Compound	Symmetry	Case	measured	Functional	Remark	Result
orthorhombic Sr3AlAs3	Cmce	(201) facet, Sr termination above As, Sr, As, Al, Sr, As and Sr	-	r²SCAN+rVV10	-	vertical relaxation of surface strontium (negative towards the centre of the slab) -0.26 Å
ErBi2O4Br	P4/mmm	(102) surface, ending in O over O and Bi	-	r²SCAN	-	surface formation energy 0.58 J/m²
tetragonal Al2SbAs	I-42d	neutral antimony-site vacancy, Sb-rich limit	-	r²SCAN+rVV10	-	energy of formation with atoms fixed at their unrelaxed positions 4.57 eV; change in total magnetization 1 μ_B
TaNbC	C2/m	(100) surface, ending in TaNb over 2 C	-	r²SCAN	-	average surface stress (f_xx + f_yy)/2 (positive in tension) 2.5 N/m
trigonal YbMg2Bi2	P-3m1	(0001) facet, Mg termination above Bi	-	r²SCAN+rVV10	-	average surface stress (f_xx + f_yy)/2 (positive in tension) 0.2 N/m
UAs2	P4/nmm	-	volume 21.15 Å³/atom (diffraction)	r²SCAN	-	average volume per atom 21.9 A^3/atom
orthorhombic MnCoP	Pnma	Co and Mn on each other's sites, charge: 0	-	r²SCAN	-	E_f (close antisite pair) 1.18 eV
Cu2MgV2O8	P21/c	(001) surface, ending in O over Mg, from the bulk band edges	-	r²SCAN	-	ionization potential (IP) 6.56 eV
alpha-Si3N4	-	substitutional potassium on the silicon site, direct coordinates 0.08 0.51 0, Wyckoff symbol 6c	-	r²SCAN with HSE06 band edges	further charges may be stable	number of unpaired electrons (q = 0) 1; number of unpaired electrons (q = -1) 0.00; number of unpaired electrons (q = -2) 1; number of unpaired electrons (q = -3) 0.00
pyrochlore Yb2Ru2O7	-	(110) facet, YbRuO3 termination above 2 O	-	r²SCAN	-	work function Φ 4.34 eV
tetragonal LuCoC	P42/mmc	(103) facet, 0.5 C (out of CoC2) termination above a half layer of Co and Lu	-	r²SCAN	-	work function Φ 4.34 eV
triclinic Rb2In2(Te4O10)(TeO3)2	P-1	indium-on-rubidium antisite, growth conditions giving the lowest defect formation energy	-	r²SCAN with HSE06 band edges	further charges may be stable	defect formation energy ΔH_D,q (q = +2, E_F = E_V) -0.90 eV; defect formation energy ΔH_D,q (q = +1, E_F = E_V) 0.73 eV; defect formation energy ΔH_D,q (q = 0, E_F = E_V) 2.47 eV
beta-Ag2HgI4	-	(110) facet, a half layer of AgI2 termination above I	-	r²SCAN+rVV10	-	vertical relaxation of surface silver (negative towards the centre of the slab) -0.38 Å
Zr3C2O	C2/m	(10-1) surface, ending in Zr3C2O over Zr3C2O	-	r²SCAN	-	surface formation energy 1.69 J/m²
cubic CaSc2O4	Fd-3m	scandium-on-calcium antisite	-	r²SCAN with HSE06 band edges	further charges may be stable	number of unpaired electrons (q = +1) 0.00; number of unpaired electrons (q = 0) 1
orthorhombic Ba2PtZn3	Fmmm	(001) facet, 2 Zn termination above Pt	-	r²SCAN	-	work function Φ 3.78 eV
triclinic Lu2Ge2O7	P-1	substitutional magnesium on the lutetium site, Wyckoff site 2i, x = 0.23, y = 0.45, z = 0.24	-	r²SCAN with HSE06 band edges	further charges may be stable	ZPL energy for electron capture by the 0 charge state 3.92 eV; Franck-Condon shift d_FC for capture of an electron by a center of charge 0 1.21 eV; mean phonon energy ħω for electron capture at q = 0 57 meV; Huang–Rhys factor (lower bound) for electron capture in the 0 charge state 21.4; configuration-coordinate crossing-point barrier for electron capture by the 0 charge state 1.52 eV; PL peak position for radiative electron capture by the 0 charge state 2.71 eV
orthorhombic YRhIr	Imma	(011) facet, Y termination above RhIr2	-	r²SCAN	-	work function Φ 2.13 eV
hexagonal LiEu4(CN2)3I3	P63/mmc	(10-10) facet, Eu termination above EuN4, from the bulk band edges	-	r²SCAN	-	ionization potential (IP) 2.02 eV
tetragonal Mg2ZnN2	I4/mmm	nitrogen-on-zinc antisite, host decomposition products as atomic reservoirs	-	r²SCAN with HSE06 band edges	further charges may be stable	defect formation energy with E_F halfway between the VBM and CBM 1.72 eV
monoclinic RhSb2	P21/c	substitutional tellurium on the antimony site, lattice site 4e (0.35, 0.64, 0.13), growth environment where the defect forms most readily	-	r²SCAN with HSE06 band edges	-	defect formation energy ΔH_D,q (q = +1, E_F = E_V) 0.07 eV; defect formation energy ΔH_D,q (q = 0, E_F = E_V) 0.18 eV
YCuAl	P-62m	(0001) surface, ending in Y3Cu over Cu2Al3	-	r²SCAN	-	work function Φ 3.18 eV
HfO2	Pca21	Sr on Hf's site next to Ta on Hf's site	-	HSE06	some electrons of Sr_Hf–Ta_Hf(-6) may be the host's own; Sr_Hf–Ta_Hf(-6) may not be converged; Sr_Hf–Ta_Hf(-7) may not be converged; some electrons of Sr_Hf–Ta_Hf(-7) may be the host's own	E(-7/-6) - E_VBM 5.95 eV; E_CBM - E(-7/-6) 0.13 eV
orthorhombic FeAlF5	Immm	(110) facet, a half layer of F termination above F and FeAlF2, from the bulk band edges	-	HSE06	-	ionization potential (IP) 6.87 eV
cubic ZnTe	F-43m	vacancy-assisted diffusion of substitutional copper on zinc sites, zinc-blende, charge state -3	-	r²SCAN	The guest and the vacancy have formal charges of one sign, so they may repel, and be kept together only by the definition	energy barrier for three-dimensional migration 1.22 eV; highest saddle-point energy for solute jumps 1.07 eV
Cd4BeSe5	I-4	Be vacancy	-	r²SCAN+rVV10 with HSE06 band edges	further charges may be stable	E(0/+2) - E_VBM 0.29 eV; E_CBM - E(0/+2) 1.68 eV; E(-2/-1) - E_VBM 0.94 eV; E_CBM - E(-2/-1) 1.03 eV
tetragonal SmAu2Al2	P4/nmm	(100) facet, SmAu2Al2 termination above SmAu2Al2	-	r²SCAN	-	average surface stress (f_xx + f_yy)/2 (positive in tension) 1.6 N/m
alpha-quartz SiO2	-	substitutional germanium on the silicon site adjacent to substitutional carbon on the silicon site	-	HSE06	-	pair binding energy for neutral pair from neutral constituents (positive = bound) 0.20 eV
orthorhombic Ba2ZnSb2	Ibam	substitutional oxygen on the antimony site	-	r²SCAN+rVV10 with HSE06 band edges	further charges may be stable	E(-1/+1) - E_VBM 0.50 eV; E_CBM - E(-1/+1) 0.30 eV
orthorhombic LaPS	Pnma	(101) facet, La termination above LaS, from the bulk band edges	-	HSE06	-	CBM depth below vacuum 3.09 eV
monoclinic La3Co2Ga3	C2/m	(20-1) facet, La termination above LaGa	-	r²SCAN	-	work function Φ 2.34 eV
trirutile Bi2MgO6	-	(201) facet, O termination above Bi, O, O and Mg	-	r²SCAN	-	vertical relaxation of surface oxygen (negative towards the centre of the slab) 0.10 Å